AgAl3Te5 in C2221 was studied in r2SCAN, where its net magnetic moment μ equals 0.00 μB per atom.
Within r2SCAN, TlSbSe<sub>2</sub> in R3m is found to have a volume of 29.2 Å^3/atom. Experiment gives TlSbSe2 (Cmmm) a volume of 28.21 Å³/atom (diffraction).
Within r2SCAN, SrPb in Cmcm is found to have a bulk elastic modulus of 31 GPa.
CsGdZnTe<sub>3</sub> in Cmcm was studied in PBE, where its mass density equals 5.35 g/cm3, its energy relative to competing phases equals -25 meV atom⁻¹ and its cohesive energy equals 3.25 eV atom⁻¹. As measured, it has a density of 5.679 g/cm³ (orthorhombic, 153 K, calculated from X-ray cell).
lithium metaplumbate in C2/m was studied in PBE, where its ΔH<sub>f</sub> equals -1.41 eV atom⁻¹.
Within r2SCAN, lithium aluminum oxide in C2/m is found to have a volume of 7.8 Å^3/atom. Experimentally, LiAlO2 (P41212) has a volume of 10.52 Å³/atom (diffraction).
MoS2 in P31m was studied in PBE, where its computed minimum direct band gap equals 0.66 eV.
potassium hexafluoronickelate(III) in I4/m was studied in r2SCAN+U, where its volume equals 15.6 Å^3/atom.
Within PBE, elpasolite Cs<sub>2</sub>NaGdF<sub>6</sub> is found to have a mass density of 4.67 g/cm3, an energy relative to competing phases of -14 meV atom⁻¹ and a cohesive energy of 4.61 eV atom⁻¹.
Within DD-RSH-CAM with spin-orbit coupling, Ba<sub>4</sub>CdZnP<sub>4</sub> in P2<sub>1</sub> is found to have a computed smallest vertical gap relative to the band gap E<sub>g</sub>, both from DD-RSH-CAM of 0.00 eV.
LaMn<sub>6</sub>VO<sub>12</sub> in R-3 was studied in r2SCAN, where its volume equals 10.4 Å^3/atom.
Within r2SCAN+U, FeVO3 in R32 is found to have a maximum local moment m<sub>max</sub> of 3.92 μB, a saturation magnetic polarisation J<sub>s</sub> of 0.69 T and an energy change from FM to the most stable non-FM ordering of -128.8 meV per magnetic atom. In the lab, FeVO3 (phase not stated) shows a saturation moment per atom of 0.03 μB (4.2 K, at 11 kG, weak net moment, vibrating coil magnetometer).
Within r2SCAN, Cs<sub>2</sub>LiLaBi<sub>2</sub> in P3m1 is found to have a ΔH<sub>f</sub> of -0.72 eV atom⁻¹.
Within r2SCAN, CaSi2CN2 in P21 is found to have a bulk elastic modulus of 194 GPa.
Mo<sub>3</sub>Ga<sub>3</sub>GeSi<sub>2</sub> in C2 was studied in r2SCAN, where its net magnetic moment μ equals 0.00 μB per atom.
Within r2SCAN+rVV10, LiIn2AsSe2 in I-4m2 is found to have a net magnetic moment μ of 0.00 μB per atom.